C₁₆H₁₂N₂O₈PtS₄ in P1̄, #2, under an applied pressure of 6 GPa by r²SCAN+D3(BJ) -> volume 9.2 Å³ per atom [observed: C16H12N2O8PtS4 (P-1) at ambient pressure: volume = 11.49 Å³/atom (173 K, diffraction)]
MnCr₂O₈ in P3̄, #147, spin-parallel state by HSE06 -> largest spin moment on one atom 2.863 μB